{"compound": "LuCo2GeSi", "space_group": "I4mm", "system": "on the lattice of LaCo2GeSi", "method": "DFT-PBE", "N(E) within ~0.2 eV of EF [states/eV per atom]": 0.695}
{"compound": "hexagonal GaBNP", "space_group": "P-6m2, #187", "method": "DFT-PBEsol", "calculated bandgap energy [eV]": 0.2}
{"compound": "rhombohedral Li2TaNbO6", "space_group": "R3, #146", "system": "+3% (0001) biaxial strain", "method": "HSE06@PBE", "calculated min. direct gap [eV]": 5.927}
{"compound": "hexagonal SbNbC2", "space_group": "P63mc, #186", "system": "P = 1 GPa", "method": "r²SCAN+D3(BJ)", "volume per atom [A^3/atom]": 18}
{"compound": "K2Li8TaNbO10", "space_group": "P1", "system": "+1.6% biaxial strain in the (010) plane", "method": "DFT (LDA)", "remark": "doubtful", "conduction-band effective mass [m_0]": 5.01}
{"compound": "rhombohedral Ga4AlPAs4", "space_group": "R3m, #160", "system": "+2% (0001) biaxial strain", "method": "SevenNet-0+D3(BJ) (machine-learned potential)", "elastic strain energy [meV/atom]": 6.858, "average in-plane stress (tensile positive) [GPa]": 2.432}
{"compound": "tetragonal TlGaSeTe", "space_group": "P4mm, #99", "system": "P = 2 GPa", "method": "DFT-PBEsol", "remark": "doubtful", "mean magnitude of the group velocity on the Fermi surface [10⁵ m/s]": 6.835}
{"compound": "tetragonal ZrHfO4", "space_group": "P-4m2, #115", "system": "+1% (001) biaxial strain", "method": "DFT-PBE", "remark": "without LO-TO splitting", "highest-frequency Γ mode without LO–TO splitting [cm^-1]": 620}
{"compound": "tetragonal Mn2PtZn", "space_group": "P4mm, #99", "method": "MACE-MPA-0 (machine-learned potential)", "remark": "not the ground state; doubtful: it relaxed to a cell whose proportions differ from the given one's by over 8%", "volume per atom [A^3/atom]": 14}
{"compound": "Pb2LaNbO6", "space_group": "C2/m", "system": "-0.5% biaxial strain in the (010) plane", "method": "DFT-PBE", "conduction-band effective mass [m_0]": 0.36}
{"compound": "trigonal FeCo2", "space_group": "P-3m1, #164", "method": "DFT-PBE", "N(E) within ~0.2 eV of EF [states/eV per atom]": 0.978, "mean magnitude of the group velocity on the Fermi surface [10⁵ m/s]": 3.141, "spin polarisation near the Fermi level [%]": -58.16, "maximum site-projected spin moment [μ_B]": 2.400}
{"compound": "Hf3S5Te", "system": "two-dimensional crystal", "method": "HSEsol", "electron affinity χ [eV]": 4.8}
{"compound": "tetragonal Fe3Pt2Co3", "space_group": "P-4m2, #115", "method": "DFT-PBE", "mass per unit volume [g/cm3]": 12.06, "average nearest-neighbor distance [angstrom]": 2.598, "length of lattice vector a [angstrom]": 3.678, "unit-cell parameter c [angstrom]": 7.477, "mean Co-site bond distance (CN = 12) [angstrom]": 2.610}
{"compound": "tetragonal AgTlI2", "space_group": "I4/mcm, #140", "method": "SevenNet-0 (machine-learned potential)", "volume per atom [A^3/atom]": 36, "observed": "volume = 33.30 Å³/atom (diffraction)"}
{"compound": "GaAlP2", "space_group": "P-4m2", "system": "-1.5% uniaxial strain along [100]", "method": "GFN1-xTB (tight binding)", "elastic strain energy [meV/atom]": 1.626, "longitudinal stress in uniaxial tension (+) or compression (−) [GPa]": -1.601}
{"compound": "cubic ZrOS", "system": "+1.5% (001) biaxial strain", "method": "HSE06@PBE", "calculated bandgap energy [eV]": 3.7}
{"compound": "orthorhombic Nb2WMoSe8", "space_group": "Pmm2, #25", "method": "r²SCAN+D3(BJ)", "volume per atom [A^3/atom]": 21}
{"compound": "hexagonal CdTe", "space_group": "P6422, #181", "system": "ε_[0001] = +1%, uniaxial", "method": "DFT-PBE", "calculated bandgap energy [eV]": 0.0, "observed": "unstrained CdTe (zincblende, F-43m): band gap = 1.56 eV (300 K)"}
{"compound": "monoclinic La2LuAlO6", "space_group": "C2/m, #12", "method": "DFT (r2SCAN)", "volume per atom [A^3/atom]": 13}
{"compound": "monoclinic WMoO6", "space_group": "Pm, #6", "system": "+3.6% (001) biaxial strain", "method": "rev-vdW-DF2", "distance from Mo to its farthest first-shell neighbor [angstrom]": 2.247, "lattice strain perpendicular to the (001) planes [%]": -4.795}
{"compound": "spinel CdCr2S4", "space_group": "Fd-3m", "system": "spins alternating (001) planes", "method": "PBEsol+U", "net magnetization [Bohr magnetons per atom]": 0.0, "observed": "CdCr2S4 (Fd-3m): saturation moment per atom = 0.8571 μB"}
{"compound": "trigonal Mg3Cd5S7Se", "space_group": "P3m1, #156", "method": "MACE-MPA-0 (machine-learned potential)", "C44 [GPa]": 13.25}
{"compound": "rhombohedral CoCu2Al", "space_group": "R-3m, #166", "method": "DFT-PBE", "net magnetization [Bohr magnetons per atom]": 0.4}
{"compound": "trigonal PdAs2O6", "space_group": "P-31m, #162", "method": "DFT (LDA)", "N(E) within ~0.2 eV of EF [states/eV per atom]": 0.460}
{"compound": "monoclinic BaNaAgSnSe4", "space_group": "C2, #5", "system": "P = 2 GPa", "method": "DFT-PBE", "length of lattice vector a [angstrom]": 10.48, "b lattice parameter [angstrom]": 8.165, "unit-cell parameter c [angstrom]": 7.422, "mass per unit volume [g/cm3]": 5.182, "average nearest-neighbor distance [angstrom]": 2.705, "minimum first-shell distance around Ba [angstrom]": 3.399}
{"compound": "trigonal MgZn3O4", "space_group": "P3m1, #156", "system": "-1% (0001) biaxial strain", "method": "DFT-PBEsol", "calculated bandgap energy [eV]": 1.1, "observed": "MgZn3O4 (alloy, P63mc): band gap = 3.83 eV (film, optical absorption)"}
{"compound": "rhombohedral MgCdHf2O6", "space_group": "R3, #146", "method": "SevenNet-l3i5+D3(BJ) (machine-learned potential)", "compression modulus [GPa]": 145}
{"compound": "hexagonal NbMoN2", "space_group": "P-6m2, #187", "method": "DFT-PBEsol", "length of lattice vector a [angstrom]": 2.932, "unit-cell parameter c [angstrom]": 5.447, "mass per unit volume [g/cm3]": 8.881, "average nearest-neighbor distance [angstrom]": 2.165, "minimum first-shell distance around Mo [angstrom]": 2.157, "distance from Mo to its farthest first-shell neighbor [angstrom]": 2.157}
{"compound": "rhombohedral B4C", "space_group": "R-3m", "method": "DFT-PBEsol", "heat of formation [eV/atom]": 0.0, "observed": "formation enthalpy = -71.58 kJ/mol (298 K)"}
{"compound": "monoclinic Na6S2HCl", "space_group": "C2, #5", "method": "PET-OMat-S (machine-learned potential)", "heat of formation [eV/atom]": -1.0}
{"compound": "trigonal SnZn2O3", "space_group": "P3m1, #156", "method": "DFT (r2SCAN)", "mass per unit volume [g/cm3]": 5.990, "average nearest-neighbor distance [angstrom]": 2.020, "length of lattice vector a [angstrom]": 3.269, "unit-cell parameter c [angstrom]": 8.912, "mean Sn-site bond distance (CN = 4) [angstrom]": 2.327}
{"compound": "monoclinic Cd2HgS2Se", "space_group": "Cm, #8", "method": "MACE-MPA-0 (machine-learned potential)", "remark": "without LO-TO splitting", "highest-frequency Γ mode without LO–TO splitting [cm^-1]": 254}